DFT results

Within PBEsol, O2TeY2 (I4/mmm, no. 139) is found to have a static dielectric constant of 22.4. Within r2SCAN, Au6HfMn (C2/m, no. 12) (uniaxial [010] strain of +2.4%) is found to have a density of states within about 0.2 eV of the Fermi level of 0.352 states/eV per atom, a spin polarisation near the Fermi level of -8.66 %, a largest spin moment on one atom of 4.440 μB, an energy relative to the unstrained cell of 1.849 meV/atom and a uniaxial stress, positive in tension of 1.464 GPa. As2MgO8Sn (C2/m, no. 12) (in the MgSnP2O8 lattice) was studied in r²SCAN-L, where its electron effective mass equals 0.39 electron masses. Within LAK, B6Y (Pm-3m, no. 221) is found to have a density of states within about 0.2 eV of the Fermi level of 0.117 states/eV per atom. Within r2SCAN, In2KOP2Rb (I4mm, no. 107) is found to have a density of 4.256 g/cm³, a mean distance to the nearest neighbour of 2.603 Å, a lattice constant a of 4.484 Å, a lattice constant c of 16.77 Å and a mean distance from the In site to its 2 nearest neighbours of 2.242 Å. Within HSE06, HfTe4W (Cm, no. 8) (in the WVTe4 lattice) is found to have a density of states within about 0.2 eV of the Fermi level of 0.453 states/eV per atom. Within HISS, Au8GaZn2 (C2/m, no. 12) is found to have a density of states within about 0.4 eV of the Fermi level of 0.228 states/eV per atom. Within HSE06, AuPd2V (P4/mmm, no. 123) is found to have a computed band gap of 0.00 eV. Within rVV10, C16H4F6P2S2 (P-1, no. 2) is found to have a hole mass (harmonic mean over directions) of 2.539 m_e. Within GW (G0W0 from r²SCAN), C6H8N2 (P21/c) (at 3 GPa) is found to have a computed band gap of 4.82 eV. BiCs2I6In (R3, no. 146) was studied in HSE06, where its electron effective mass equals 0.20 electron masses. Fe5Mn4Si3 (Imm2, no. 44) was studied in HISS, where its density of states within about 0.4 eV of the Fermi level equals 0.286 states/eV per atom, its spin polarisation near the Fermi level equals -26.84 % and its largest spin moment on one atom equals 4.094 μB. Within r2SCAN, Cu2Mn (Pnma, no. 62) is found to have a magnetic moment of 0.00 μB per atom. In2AlGaSe6 (P1) (+0.75% uniaxial strain along [001]) was studied in SevenNet-0 (machine-learned potential), where its volume equals 28.5 Å³ per atom. Co2Ga2Ir2NiZn (P4mm, no. 99) was studied in HSE06 (remark: doubtful), where its volume equals 13.0 Å³ per atom. Within rev-vdW-DF2, 1T-NbS2 (P-3m1) (+2% uniaxial strain along [11-20], other dimensions held) is found to have a density of states within about 0.2 eV of the Fermi level of 0.613 states/eV per atom, a mean Fermi velocity of 4.381 10⁵ m/s, an energy relative to the unstrained cell of 3.423 meV/atom and a uniaxial stress, positive in tension of 3.036 GPa. MoN5W4 (P-6m2, no. 187) was studied in PET-OMat-S (machine-learned potential), where its lowest optical phonon at the zone centre (negative if imaginary) equals 47.69 cm⁻¹. CCuN2 (P6_3/mmc, no. 194) was studied in PBEsol, where its density of states within about 0.2 eV of the Fermi level equals 0.712 states/eV per atom. Ga2SeTe (P6_3mc, no. 186) was studied in HSE06+D3, where its computed smallest direct gap equals 1.319 eV. Experiment gives GaTe0.5Se0.5 (alloy, monoclinic, C2/m) a band gap of 1.8 eV (nanostructure, photoluminescence). B4Cr2InV (Pmmm, no. 47) was studied in optB86b-vdW, where its density of states within about 0.2 eV of the Fermi level equals 0.529 states/eV per atom. Ni7V (P-6m2, no. 187) was studied in PBEsol, where its volume equals 10.6 Å³ per atom. MgSe4Sn2Sr (Cmmm, no. 65) (+3% biaxial strain in (100), no Poisson relaxation) was studied in r2SCAN, where its reflectance at 589 nm equals 47.30 %, its refractive index at 589 nm equals 4.012, its extinction coefficient at 589 nm equals 2.310, its refractive index at 193 nm equals 1.473 and its extinction coefficient at 193 nm equals 1.703. PbCdF4 (P4/mmm) was studied in r2SCAN, where its density equals 7.274 g/cm³, its mean distance to the nearest neighbour equals 2.403 Å, its lattice constant a equals 3.960 Å, its lattice constant c equals 5.759 Å and its mean distance from the Cd site to its 4 nearest neighbours equals 2.380 Å. Within PBEsol+DMFT, GeTi3 (Pm-3n, no. 223) is found to have a largest lasting moment of a d shell in the paramagnet of 0.286 μB, a largest instantaneous moment of a d shell of 1.670 μB and a mass enhancement of the quasiparticles of 1.293. Within HSE06, Na3GaI4 (I4/mmm) is found to have a volume of 35.0 Å³ per atom. Within LAK, AlGa2InN2P2 (P2, no. 3) (uniaxial [010] strain of +2%) is found to have a computed band gap of 0.00 eV. URuGa5 (P4/mmm) was studied in PBEsol (remark: not the ground state), where its volume equals 17.5 Å³ per atom. AuC2PTa4 (P-6m2, no. 187) was studied in PET-MAD-S 1.6 (machine-learned potential), where its volume equals 14.1 Å³ per atom. SSe5SiSn2 (P3m1, no. 156) was studied in r²SCAN+rVV10, where its volume equals 24.2 Å³ per atom. Within PET-OMat-S (machine-learned potential), PtSe2Te4Ti2 (P-6m2, no. 187) (remark: doubtful: it includes the strain energy of another functional's geometry) is found to have a formation energy of -0.39 eV per atom. Within PET-OMat-S (machine-learned potential), B3Fe2Ru (R32, no. 155) is found to have a bulk modulus of 293 GPa. CdMnTe2 (R3m, no. 160) was studied in SevenNet-0+D3(BJ) (machine-learned potential) (remark: not the ground state), where its lowest optical phonon at the zone centre (negative if imaginary) equals 26.17 cm⁻¹.